Formula & Space group & System & Method & Volume [Å³/atom] & measured \\
\hline
NbO2 (niobium(IV) oxide) & C2/m & (001) biaxial strain, ε = +0.75% & WC & 13.5 & unstrained NbO2 (I41/a): volume 11.71 Å³/atom (diffraction) \\